First-principles data

Within M06-SX, cubic Pd3In (space group Pm-3m) is found to have a theoretical E_g of 0.0 eV.
Within HSE03, TeO3 (space group R-3c) (+0.8% biaxial strain in the (10-10) plane) is found to have a theoretical E_g of 2.6 eV. In experiments on unstrained TeO3 (VF3-type rhombohedral (phase I, beta-TeO3), R-3c), the band gap is 3.25 eV (powder).